Computed values

Task: estimate the PBE result for rhombohedral Pd$_6$GeBi (R-3m, no. 166) (+3% biaxial strain in the (0001) plane, other dimensions held).
Answer: theoretical band gap E$_g$ 0.00 eV

Task: estimate the RPBE result for Zn5Se2Te3 (I-4m2).
Answer: harmonic mean of the directional hole effective masses 0.205 m_0

Q: What does MACE-MPA-0 (machine-learned potential) give for monoclinic Al$_2$TaNbS$_8$ (C2, no. 5) (+3% biaxial strain in the (001) plane)?
A: The E$_{strained}$ − E$_{unstrained}$ is 4.699 meV per atom and the average in-plane stress (tensile positive) is 0.859 GPa.

Q: What does PET-OMAD-S (machine-learned potential) give for rhombohedral ordered Al$_{0.2}$Sc$_{0.8}$N (R-3m, no. 166) (remark: without LO-TO splitting)?
A: The highest optical phonon frequency at Γ is 681 cm^-1.

Task: estimate the PBEsol result for tetragonal SrCaPb$_2$O$_6$ (P4/mmm, no. 123) (remark: doubtful).
Answer: density of states within about 0.2 eV of the Fermi energy 0.081 states/eV per atom

Q: What does SevenNet-0 (machine-learned potential) give for rhombohedral CdMnSSe (R3m, no. 160)?
A: The bulk modulus B$_0$ is 72 GPa.

Q: What does PBE+D3(BJ) give for trigonal InB$_3$N$_2$P$_2$ (P3m1, no. 156)?
A: The volume is 12.2 Å3/atom.

Q: What does CHGNet 0.3.0+D3(BJ) (machine-learned potential) give for tetragonal Sr$_2$HfTiO$_6$ (P4/mmm, no. 123) (+3% uniaxial strain along [100])?
A: The volume is 13.2 Å3/atom.

Q: What does PBEsol give for cubic ordered Si$_{0.375}$Ge$_{0.625}$ (P-43m, no. 215)?
A: The cell parameter a is 5.588 Å, the ρ$_{calc}$ is 4.259 g/cm³ and the mean nearest-neighbour distance is 2.415 Å.

Q: What does LDA give for monoclinic Zr$_5$Te$_2$Se$_2$ (C2/m, no. 12) (+1% biaxial strain in the (100) plane)?
A: The density of states within about 0.2 eV of the Fermi energy is 0.587 states/eV per atom, the E$_{strained}$ − E$_{unstrained}$ is 1.614 meV per atom and the average in-plane stress (tensile positive) is 1.196 GPa.

Q: What does MACE-MPA-0 (machine-learned potential) give for trigonal PtNiAl$_3$ (P3m1, no. 156) (+2% biaxial strain in the (0001) plane)?
A: The E$_{strained}$ − E$_{unstrained}$ is 9.506 meV per atom and the average in-plane stress (tensile positive) is 4.927 GPa.

Task: estimate the GW (G₀W₀@PBE) result for trigonal ZrPCl (P3m1, no. 156) (+2.4% biaxial strain in the (0001) plane).
Answer: theoretical smallest direct gap 2.680 eV

Q: What does HSE06@PBE give for monoclinic ordered GaP$_{0.5}$As$_{0.5}$ (Pm, no. 6) (Pm order with 44% unlike pairs)?
A: The theoretical band gap E$_g$ is 1.92 eV.
Measurements on GaP0.5As0.5 (alloy, F-43m) find a band gap of 2.0 eV (300 K).

Task: estimate the PET-OMat-S (machine-learned potential) result for FeCo3 (Pm-3m).
Answer: Voigt–Reuss–Hill shear modulus 76.09 GPa, isotropic Young's modulus in the Voigt–Reuss–Hill (VRH) scheme 200.4 GPa, elastic stiffness constant C$_{11}$ 234.8 GPa, elastic stiffness constant C$_{12}$ 156.7 GPa, elastic stiffness constant C$_{44}$ 118.7 GPa and Poisson's ratio from the Hill-averaged bulk and shear moduli 0.317

Q: What does PBE give for tetragonal Sr$_2$ZrPbO$_6$ (P4/mmm, no. 123) (remark: doubtful)?
A: The harmonic mean of the directional hole effective masses is 1.047 m_0.

Task: estimate the SevenNet-l3i5 (machine-learned potential) result for bcc Ru.
Answer: volume 13.8 Å3/atom
Experiment gives Ru (P63/mmc) a volume of 13.55 Å³/atom (diffraction).